| crystal | space group | case | theory | remark | result | measured |
|---|---|---|---|---|---|---|
| Ba2Al3InO8 | P3 | - | GGA-PBEsol | - | theoretical smallest valence-to-conduction band gap at the same k-point 3.017 eV | - |
| Cl | Cmce | +2.25% axial strain in the [100] direction | QSGW | - | theoretical smallest valence-to-conduction band gap at the same k-point 7.520 eV | - |
| LiCd2InSe4 | I-42m | +1.5% biaxial strain in the (001) plane | PBE0 | - | theoretical smallest valence-to-conduction band gap at the same k-point 2.643 eV | - |
| ClN₃Pb | P2₁/m | - | evGW0@PBEsol | - | theoretical smallest valence-to-conduction band gap at the same k-point 4.270 eV; 50th-percentile optical transition energy 6.951 eV | - |
| Sn2Se3 | C2/c | - | MGGAC | - | theoretical smallest valence-to-conduction band gap at the same k-point 0.492 eV | - |
| Hf3ZrS8 | R-3m | - | LDA | - | theoretical smallest valence-to-conduction band gap at the same k-point 0.727 eV | - |
| He | P6₃/mmc | at 1.5 gigapascals | BEEF-vdW | - | theoretical smallest valence-to-conduction band gap at the same k-point 18.91 eV | - |
| BaCd2P2 | P-3m1 | +3% biaxial strain in the (11-20) plane | TPSS | - | theoretical smallest valence-to-conduction band gap at the same k-point 0.540 eV | unstrained BaCd2P2 (P-3m1): band gap 1.46 eV (powder, photoluminescence) |
| Cu₂In₂STe₃ | C2 | +2.4% axial strain in the [001] direction | PBEsol+D3(BJ) | doubtful: the gap is so narrow that the bands may be crossed or inverted | theoretical smallest valence-to-conduction band gap at the same k-point 0.068 eV | - |
| stannite CdCu₂S₄Sn | - | -1% axial strain in the [100] direction | r2SCANh | - | theoretical smallest valence-to-conduction band gap at the same k-point 1.040 eV | unstrained CdCu2S4Sn (I-42m): band gap 1.37 eV |
| KCN | R3m | at 5 GPa | GGA-PBEsol | - | theoretical smallest valence-to-conduction band gap at the same k-point 5.460 eV | - |
| AlGa₃Ge₄O₁₄ | P1 | - | HSE12s | - | theoretical smallest valence-to-conduction band gap at the same k-point 5.329 eV | - |
| GaSb₃SnZn | Imm2 | - | HSE06 | doubtful | theoretical smallest valence-to-conduction band gap at the same k-point 0.215 eV | - |
| O₄TiZr | P-42₁m | - | RS-DDH | - | theoretical smallest valence-to-conduction band gap at the same k-point 3.995 eV | O4TiZr (alloy, Pbcn): band gap 3.65 eV (diffuse reflectance at room temperature) |
| AgCuS₄SiZn | I-4 | - | r2SCAN50 | - | theoretical smallest valence-to-conduction band gap at the same k-point 5.167 eV | - |
| Ba₅O₁₄SrTi₄ | Amm2 | at 1.5 gigapascals | HSE06 | - | theoretical smallest valence-to-conduction band gap at the same k-point 3.403 eV | - |